First-principles data

| Formula | Space group | Case | experimental value | Functional | Remark | Result |
|---|---|---|---|---|---|---|
| LaRhGa₃ intermetallic | I4mm | - | - | PET-OMat-S (machine-learned potential) | - | lowest optical phonon frequency at Γ (imaginary shown as negative) 53.82 cm-1 |
| ScYO₃ (scandium yttrium oxide) | R3c | - | - | r²SCAN | - | calculated Eg^dir 5.126 eV |
| Ta₂NbWS₈ (tantalum niobium tungsten sulfide) | P1̄ | - | - | GGA-PBEsol | - | D_calc 6.427 g/cm³; mean NN distance 2.391 Å; a 5.957 Å; lattice constant b 6.523 Å; cell parameter along the c axis 6.786 Å; S-site bond length averaged over the 3 nearest neighbours 2.416 Å |
| anatase hafnium oxide | - | +1% biaxial strain parallel to (001) | unstrained HfO2 (P21/c): highest zone-centre phonon = 773 cm⁻¹ (Raman scattering) | r²SCAN | without LO-TO splitting | top zone-centre optical mode 641 cm-1 |
| TaNiAl₂ intermetallic | I4̄m2 | +2% uniaxial deformation along [110] | - | EAM (force field) | doubtful: it relaxed to a cell whose proportions differ from the given one's by over 8% | strain energy 1.238 meV atom⁻¹; uniaxial tensile stress (negative in compression) 1.266 GPa |
| K₂TaBiO₆ (potassium tantalum bismuth oxide) | P4/mmm | - | - | GGA-PBEsol | - | Debye temperature from elastic constants 521.6 K |
| Mg₂CaCl₆ (magnesium calcium chloride) | C2/m | - | - | PBEsol+D3(BJ) | - | calculated Eg^dir 4.960 eV |
| AuPtCd₂Pb₂ intermetallic | F222 | - | - | SevenNet-l3i5 (machine-learned potential) | - | ΔHf -0.17 eV/atom |
| CaFe₂PbO₆ (calcium iron lead oxide) | P4/mmm | - | - | PET-OMat-S (machine-learned potential) | - | bulk modulus K 132 GPa |
| LuNi₂Si₂ (lutetium nickel silicide) | I4/mmm | - | - | GGA-PBEsol | - | D_calc 8.201 g/cm³; mean NN distance 2.408 Å; a 3.870 Å; cell parameter along the c axis 9.424 Å; Lu-site bond length averaged over the 16 nearest neighbours 3.014 Å |
| AuCuPd | P2/m | +3.6% shear strain between [100] and [010] | - | MACE-MPA-0 (machine-learned potential) | - | strain energy 3.611 meV atom⁻¹; τ 2.091 GPa |
| gadolinium nitride | Fm3̄m | -4.5% biaxial strain parallel to (001) | unstrained GdN (Fm-3m): saturation moment per atom = 3.3 μB (0 K) | LAK | - | net magnetic moment μ 3.50 μ_B/atom |